crystal, space group, system, experiment, functional, remark, average volume per atom [Å³/atom]
rhombohedral CdTe, R3m, -, CdTe (F-43m): volume 34.01 Å³/atom (diffraction), HSE, -, 35
trigonal WGaBiO₆, P312, -, -, optB86b-vdW, -, 13
tetragonal Pt₂RhTa₃, P4/mmm, -, -, WC, -, 16
tetragonal CuAl₂Mo, P4/mmm, -, -, MS-B86bl, -, 14
rhombohedral Sn₄SSe₂Te, R3m, -, -, GGA-PBEsol, -, 27
Be4TeO3, Amm2, -, -, r²SCAN, -, 10
MgNbPd6, P4/mmm, -, -, SG4, -, 15
rhombohedral PtSe, R3m, -, -, GGA-PBEsol, -, 19
orthorhombic Hg₂MgSe₂Te, Imm2, -, -, PET-OMat-S (machine-learned potential), -, 32
tetragonal GaInNa₂Se₄, I4̄, -, -, SCAN, -, 28
orthorhombic Cu₃AgRu₂, Amm2, at 1.5 GPa, -, GGA-PBEsol, -, 13
trigonal In₄NSb₃, P3m1, -, -, PET-MAD-S 1.6 (machine-learned potential), -, 30
tetragonal GaLiSe₂, P4̄m2, -, GaLiSe2 (Pna21): volume 22.98 Å³/atom (diffraction), HSE, -, 23
rhombohedral CoV₃Ta₂, R3̄m, -, -, PET-OMat-S (machine-learned potential), -, 15
cubic MnFe, Pm3̄m, -, -, HSE, doubtful, 15
monoclinic LaBa₃O₄, C2/m, -3% biaxial strain in the (001) plane, -, SevenNet-0 (machine-learned potential), -, 20
cubic NiRhSrBaO₆, F4̄3m, -, -, AM05, "doubtful: the run may have ended in a false, metastable or unconverged electronic or spin state", 12
rhombohedral Zn₂SnMg₂O₅, R3m, -, -, BEEF-vdW, -, 14
GaAl4N2P3, I-4m2, -1.6% biaxial strain in the (001) plane, -, PET-OMat-S (machine-learned potential), -, 16
rhombohedral Ga₂O₃, R3̄, at 3 GPa, "Ga2O3 (C2/m) at ambient pressure: volume 10.44 Å³/atom (273 K, diffraction)", PET-OMat-S+D3(BJ) (machine-learned potential), -, 10
monoclinic Hf₂ZrS₂Se₄, C2, -, -, r2SCAN+rVV10, -, 25
orthorhombic CN, Pnnm, -1% uniaxial strain along [010], -, optB88-vdW, -, 6
trigonal CV₂, P3̄m1, +1.2% uniaxial strain along [11-20], unstrained CV2 (Pbcn): volume 10.99 Å³/atom (diffraction), HISS, -, 10
InGaAlSb3, Cc, -, -, HSE, -, 31
PtPdNi2Si2, P4mm, -1.6% uniaxial strain along [001], -, MACE-MPA-0 (machine-learned potential), -, 13
tetragonal MnK₂Cl₄Br₂, I4/mmm, +1.2% biaxial strain in the (001) plane, -, r²SCAN, -, 27
orthorhombic GaIn₂Ca₃, Cmmm, -, -, r²SCAN, -, 27
tetragonal RuSrSi₃, I4mm, -, -, GGA-PBEsol, -, 18
rhombohedral AlB₄P₃As₂, R3m, -, -, DFT-LDA, -, 14
orthorhombic CuNiPtSc, Pmmm, -, -, HSE, -, 14
Rh2PdAuNi4Ge4, I4mm, +0.8% biaxial strain in the (001) plane, -, r2SCAN+SOC, -, 14
orthorhombic Mo₃V₂Zr, Cmmm, -, -, r²SCAN, -, 16